DFT results

Within DFT (r2SCAN), the (010) face of Ge2 Ni1 Pd1 (space group Pmc2₁, No. 26) (17.8 Å thick film) (remark: doubtful: it includes the strain energy of another functional's geometry) is found to have a specific surface energy of 1.55 J/m2. As2 Mo2 O1 (space group R-3m, No. 166) was studied in DFT (PBE), where its theoretical Eg equals 0.00 eV. A neutral oxygen-site vacancy (site 1 of 2) in anhydrite (CaSO₄) (48-atom host supercell, chemical potentials taken from the elemental phases) was studied in DFT (r2SCAN), where its defect formation energy equals 3.23 eV. beta-ZrNCl was studied in PET-OMAD-S+D3(BJ) (machine-learned potential), where its cell volume per atom equals 16.3 Å3/atom. As measured, it has a volume of 17.29 Å³/atom (diffraction). The (001) face of C1 Mo1 W1 (space group P2₁/c, No. 14) (9.1 Å thick film) was studied in DFT (PBE), where its mean distance to the closest neighbouring atom equals 2.085 Å, its geometric slab thickness excluding atomic radii equals 7.718 Å and its shortest interatomic distance equals 2.037 Å. A neutral germanium-site vacancy (next to 4 Sn) in Ge1 Si1 Sn1 (space group P3m1, No. 156) (24-atom host supercell, chemical potentials taken from the elemental phases) was studied in DFT (r2SCAN), where its defect formation energy equals 1.75 eV. rock-salt HfC (space group Fm-3m, No. 225) was studied in vdW-DF2 (remark: doubtful: it includes the strain energy of another functional's geometry), where its ΔEf equals -1.02 eV/atom. In experiments on it, the formation enthalpy is -219 kJ/mol (NaCl type). Within PBE0@PBE, the (11-20) face of ordered InP₀.₅As₀.₅ (space group P3m1, No. 156) (4.2 Å thick film) is found to have a theoretical Eg of 3.19 eV. Within RPBE+D3, Al1 Li1 Si1 (space group P4/nmm, No. 129) is found to have a DOS within ~0.4 eV of EF of 0.164 states/eV per atom. FeCoPd2 (space group Pmmm) was studied in EAM (force field), where its bulk modulus B equals 186 GPa. A tellurium-for-phosphorus substitution (next to 1 Mo, 4 Ta and 1 W) in Mo1 P4 Ta2 W1 (space group Amm2, No. 38) (on 1 of 12 sublattice sites) was studied in DFT (PBEsol), where its DOS within ~0.4 eV of EF equals 0.347 states/eV per atom. The (001) face of tetragonal WSi₂ (space group I4/mmm, No. 139) (15.6 Å thick film) was studied in r2SCAN+SOC (remark: doubtful: it includes the strain energy of another functional's geometry), where its specific surface energy equals 2.67 J/m2. Within PET-OMat-S (machine-learned potential), ordered PdGe₀.₅Si₀.₅ (space group Pmc2₁, No. 26) is found to have a cell volume per atom of 15.9 Å3/atom. A neutral sulfur-site vacancy in ordered GaSe₀.₅S₀.₅ (space group R3m, No. 160) (52-atom host supercell, chemical potentials taken from the elemental phases) was studied in PBE+D3(BJ), where its defect formation energy equals 3.22 eV. A neutral tellurium-site vacancy (next to 3 Ga and 1 Li) in Ga1 Li1 Te2 (space group R3m, No. 160) (28-atom host supercell, chemical potentials taken from the elemental phases) was studied in AM05 (remark: doubtful: it includes the strain energy of another functional's geometry), where its defect formation energy equals 2.87 eV. Within DFT (PBEsol), a neutral nickel-site vacancy in L11 NiCu (space group R-3m, No. 166) (32-site supercell) is found to have a highest spin moment of any atom of 0.230 Bohr magnetons.